Computed values

According to HSE06, CuAu-I ordered InGaAs2 (P-4m2) has a calculated direct gap Eg^dir of 0.71 eV and a calculated electronic band gap Eg with SOC included of 0.58 eV. When Ga0.5In0.5As (alloy, F-43m) is measured, the band gap is 0.81 eV and the band gap is 0.75 eV. At the HSE06 level, tetragonal GaZn₂AgTe₄ (I-42m) shows a calculated direct gap Eg^dir of 1.66 eV. According to HSE06, hexagonal Zr₂Y₆NaN₉ (P-6m2) has a calculated direct gap Eg^dir of 1.87 eV. According to HSE06, MgSn2O3 (Pnma) has a calculated direct gap Eg^dir of 2.04 eV and a calculated electronic band gap Eg with SOC included of 1.61 eV. At the HSE06 level, HgMo2Te4 (P-3m1) shows a calculated direct gap Eg^dir of 1.26 eV and a calculated electronic band gap Eg with SOC included of 1.04 eV. At the HSE06 level, hexagonal TaNCl₂ (P6₃/m) shows a calculated direct gap Eg^dir of 3.26 eV and a calculated electronic band gap Eg with SOC included of 3.15 eV. According to HSE06, Na2RuO3 (C2/c) has a calculated direct gap Eg^dir of 2.14 eV. According to r2SCAN, pyrite-type SnO₂ (Pa-3) has a calculated direct gap Eg^dir of 1.68 eV. In experiments on SnO2 (rutile, P42/mnm), the band gap is 3.6 eV (direct, low temperature). At the vdW-DF-cx level, 3R-WS₂ shows a calculated direct gap Eg^dir of 1.93 eV. Measurements on WS2 (R3m) find a smallest direct gap of 2.06 eV (3R, 77 K, A exciton transition energy, exciton binding not added). According to HSE06, orthorhombic YSmCs₂S₄ (Pmma) (remark: 4f levels left out) has a calculated direct gap Eg^dir of 3.12 eV and a calculated electronic band gap Eg with SOC included of 3.07 eV. At the HSE06 level, Mo2SiS6 (Cmm2) shows a calculated direct gap Eg^dir of 2.39 eV and a calculated electronic band gap Eg with SOC included of 2.29 eV. At the HSE06 level, Mg15Zn4O19 (P63) shows a calculated direct gap Eg^dir of 4.60 eV, a theoretical density of 3.44 g/cm³ and an E_hull (compound itself excluded from the hull) of 70 meV atom⁻¹. According to HSE06, rhombohedral AlLuSeS₂ (R3m) has a calculated direct gap Eg^dir of 3.03 eV and a calculated electronic band gap Eg with SOC included of 2.97 eV. At the HSE06 level, tetragonal AlCuTe₂ (I-42d) shows a calculated direct gap Eg^dir of 2.20 eV and a calculated electronic band gap Eg with SOC included of 1.99 eV. As measured, it has a band gap of 2.18 eV (single crystal, 80 K, absorption edge from transmission and reflection) and a band gap of 2.06 eV. According to HSE06, monoclinic PtBeBr₆ (Cm) has a calculated direct gap Eg^dir of 1.52 eV and a calculated electronic band gap Eg with SOC included of 1.34 eV. According to HSE06, Mn6TiO8 (Fm-3m) has a calculated direct gap Eg^dir of 3.53 eV, a theoretical density of 4.91 g/cm³ and an E_hull (compound itself excluded from the hull) of 47 meV atom⁻¹.